At the r²SCAN level, NaCu(CN)2 (space group P3m1, no. 156) shows a cell volume per atom of 13.7 A^3/atom.
At the HSE06 level, Cu3ScS3 (space group P-31m) shows a cell volume per atom of 16.5 A^3/atom.
At the r²SCAN level, LaPrN2 (space group P3m1, no. 156) shows a cell volume per atom of 21.3 A^3/atom.
According to PBE, potassium peroxide (KO) (space group Immm, no. 71) has a cell volume per atom of 19.9 A^3/atom. As measured, KO (Cmce) has a volume of 19.10 Å³/atom (diffraction).
At the r²SCAN level, URuGa (space group P-62m, no. 189) shows a cell volume per atom of 18.3 A^3/atom.
At the r²SCAN level, Tl3Fe4F13 (space group I4/mmm, no. 139) shows a cell volume per atom of 13.5 A^3/atom.
According to r2SCAN+U, NiFe2TcO6 (space group Pc) has a cell volume per atom of 10.4 A^3/atom.
According to PBE, LaWOs3B4 (space group Pc, no. 7) has a cell volume per atom of 13.3 A^3/atom.